Computed values

LDA run on awaruite (Ni₃Fe), +2% biaxial strain in the (001) plane finished: density of states N(E) averaged over approximately EF ± 0.2 eV = 0.831 states/eV per atom, spin polarization near EF = -60.59 %, maximum site-projected spin moment = 2.775 Bohr magnetons; vs experimental value: unstrained Ni3Fe (Pm-3m): ordered moment = 2.97 μB (for Fe, neutron diffraction)
PW91 run on RuCuAl₄ (I422, No. 97), +1% uniaxial strain along [110], other dimensions held finished: density of states N(E) averaged over approximately EF ± 0.2 eV = 0.515 states/eV per atom